DFT results

When YCuSn (P4/nmm) is calculated with PET-OMat-S (machine-learned potential) (remark: without LO-TO splitting), the maximum zone-center phonon frequency (no LO-TO splitting) is 185 cm⁻¹.
We ran HISS on nickel germanide (P4/nmm) (-3% equibiaxial strain in (110)) (remark: without LO-TO splitting) and found that its maximum zone-center phonon frequency (no LO-TO splitting) is 340 cm⁻¹.
We ran GGA-PBEsol on sinoite (disilicon dinitride oxide) (under +1.12% shear between [001] and [100]) (remark: without LO-TO splitting) and found that its maximum zone-center phonon frequency (no LO-TO splitting) is 1053 cm⁻¹.
We ran PET-OMat-S (machine-learned potential) on β1-Cu3Al (Fm-3m) (+1.5% uniaxial strain along [111]) (remark: without LO-TO splitting) and found that its maximum zone-center phonon frequency (no LO-TO splitting) is 287 cm⁻¹.
When cinnabar mercury telluride is calculated with MACE-MPA-0 (machine-learned potential) (remark: without LO-TO splitting), the maximum zone-center phonon frequency (no LO-TO splitting) is 166 cm⁻¹. Experiment gives HgTe (zinc blende, F-43m) a highest zone-centre phonon of 116 cm⁻¹ (film, 1.5 K, resonant Raman scattering).
When L12-ordered CoPt₃ is calculated with PET-OMat-S (machine-learned potential) (remark: without LO-TO splitting), the maximum zone-center phonon frequency (no LO-TO splitting) is 188 cm⁻¹.
When L12 Fe₃Ga (Pm3̄m) is calculated with PET-OMat-S (machine-learned potential) (remark: without LO-TO splitting), the maximum zone-center phonon frequency (no LO-TO splitting) is 276 cm⁻¹.
When VO₂At (Cmcm) (with the lattice vectors of TaO₂At) is calculated with rVV10 (remark: without LO-TO splitting), the maximum zone-center phonon frequency (no LO-TO splitting) is 593 cm⁻¹.
When BaZrPb₂O₆ (P4mm) is calculated with r2SCAN meta-GGA (remark: without LO-TO splitting), the maximum zone-center phonon frequency (no LO-TO splitting) is 691 cm⁻¹.
We ran HISS on NbPt₂ (Immm) (+3% uniaxial strain parallel to [010]) (remark: without LO-TO splitting) and found that its maximum zone-center phonon frequency (no LO-TO splitting) is 197 cm⁻¹.
We ran PET-MAD-S 1.6 (machine-learned potential) on barium dititanate (Pmmn) (remark: without LO-TO splitting) and found that its maximum zone-center phonon frequency (no LO-TO splitting) is 889 cm⁻¹. Experimentally, BaTi2O5 (C2) has a highest zone-centre phonon of 881.5 cm⁻¹ (confocal Raman).
We ran Stillinger-Weber (force field) on Cd3Hg2SSe4 (R3m) (remark: without LO-TO splitting) and found that its maximum zone-center phonon frequency (no LO-TO splitting) is 357 cm⁻¹.
When anti-CdI2-type dititanium oxide (P3̄m1) is calculated with HSE06 hybrid DFT (remark: without LO-TO splitting), the maximum zone-center phonon frequency (no LO-TO splitting) is 505 cm⁻¹.
When TiNi₆Cd (P4/mmm) is calculated with r2SCAN meta-GGA (remark: without LO-TO splitting), the maximum zone-center phonon frequency (no LO-TO splitting) is 282 cm⁻¹.
We ran HISS on CoMgSb (F4̄3m) (remark: without LO-TO splitting) and found that its maximum zone-center phonon frequency (no LO-TO splitting) is 269 cm⁻¹.
We ran GGA-PBEsol on LuZr3 (P-6m2) (remark: without LO-TO splitting) and found that its maximum zone-center phonon frequency (no LO-TO splitting) is 160 cm⁻¹.